Simulation summary

- Bi2SbSe4 (Imma): PET-OMat-S (machine-learned potential) bulk modulus B 41 GPa
- CaCrF6 (R-3): r2SCAN+rVV10 atomic volume 13.3 Å³/atom [experimental value: volume 14.54 Å³/atom (diffraction)]
- Be8CoIrAl2 (P-4m2), at 6 GPa: mBJ (remark: doubtful) electron effective mass 0.38 m_e
- Ti2VSi3 (Amm2), +1% (010) biaxial strain, out-of-plane dimension fixed: PBEsol mean density of states in a window of roughly ±0.2 eV centred on EF 0.661 states/eV per atom, strain energy per atom 2.863 meV atom⁻¹, mean in-plane stress σ∥ (positive = tensile) 3.273 GPa
- Sr4PbSnS6 (C2/m): PBEsol strong-absorption onset (α = 10 μm⁻¹) 1.861 eV, index of refraction n for 193 nm light 1.557, optical extinction coefficient at a wavelength of 193 nm 1.481
- Li3Bi (P6_3/mmc): r2SCAN mass density 4.576 g/cm3, mean nearest-neighbour (NN) spacing 2.752 Å, unit cell dimension a 4.765 Å, c 8.481 Å, mean first-shell distance ⟨R⟩ for the Li site 3.020 Å [experimental value: Li3Bi (cubic, Fm-3m): density 5.03 g/cm³ (X-ray)]
- Zn2SSe (Cm), -0.5% uniaxial strain along [100]: HSE06@PBE calculated smallest valence-to-conduction band gap at the same k-point 2.740 eV
- Ba2Mg4PdPt (Pm): MACE-MPA-0 (machine-learned potential) atomic volume 27.5 Å³/atom